First-principles data

When a neutral Pt-on-Fe antisite (Pt_Fe) in tetragonal Co2 Fe1 Ni4 Pt1 [P-4m2] (32-atom cell, from the pure elements) is calculated with r²SCAN+rVV10 (remark: doubtful: it includes the strain energy of another functional's geometry), the formation energy is 0.22 eV. We ran PBE on the tetragonal Ba1 S2 Te1 (100) surface [P-421m] (3.6 Å film) and found that its electron affinity is 3.25 eV. We ran HSE06@PBE on a two-dimensional (2D) nanosheet of rhombohedral Bi1 Sb1 Te3 [R3m] (2 layers) (remark: doubtful) and found that its electron affinity is 4.14 eV. When SiGe3O8 [C2] is calculated with revPBE, the electron effective mass is 0.54 electron masses. When a two-dimensional (2D) nanosheet of trigonal Hf1 Pt3 Se4 Te4 [P3m1] (1 layer) is calculated with r2SCAN, the calculated smallest direct gap is 0.771 eV. When orthorhombic Al4 Ta1 Ti1 [Amm2] is calculated with PBEsol, the volume is 15.7 Å³ per atom. We ran PBEsol on the tetragonal O5 P1 Ta1 (100) surface [P4/nmm] (16.2 Å film) and found that its electron affinity is 5.04 eV. We ran LDA on FePt4Co3 [P-4m2] and found that its magnetic moment is 1.13 μB per atom. Experimentally, BP (F-43m) has a shear modulus of 136 GPa, a Young's modulus of 324 GPa, a C11 of 354 GPa (single crystal, picosecond interferometry at room temperature), a C12 of 100 GPa (zincblende, 298 K, Brillouin scattering), a C44 of 160 GPa (293 K) and a Poisson's ratio of 0.19. We ran PBEsol on zinc-blende BP [F-43m] and found that its shear modulus (Hill average) is 163.6 GPa, its Young's modulus (Hill average) is 371.2 GPa, its elastic constant C11 is 346.1 GPa, its elastic constant C12 is 80.78 GPa, its elastic constant C44 is 188.2 GPa and its Poisson's ratio (Hill average) is 0.135. When the hexagonal Cl1 Cu2 N2 Sc1 (11-20) surface [P-6m2] (6.3 Å film) is calculated with PBEsol, the surface energy is 0.64 J/m². When a two-dimensional (2D) nanosheet of Ge4 H1 (with Br for the outermost H) is calculated with LDA (remark: doubtful), the work function is 5.58 eV. When a two-dimensional (2D) nanosheet of CdI2-type vanadium ditelluride (2 layers) is calculated with PBE, the magnetic moment is 0.22 μB per atom.